Calculated properties

Task: estimate the HISS result for PdTaHfSi2 in Cm.
Answer: volume 15.5 Å³/atom

Task: estimate the r2SCAN+rVV10 result for boron nitride in P-6m2 (at 1.5 GPa).
Answer: volume 8.5 Å³/atom
In experiments on BN (F-43m) at ambient pressure, the volume is 5.91 Å³/atom (diffraction).

Task: estimate the SG4 result for Al2Ir5La in I4/mmm.
Answer: volume 15.3 Å³/atom

Q: What does vdW-DF3-opt2 give for ordered AgI0.75Cl0.25 in Pm-3m?
A: The volume is 26.4 Å³/atom.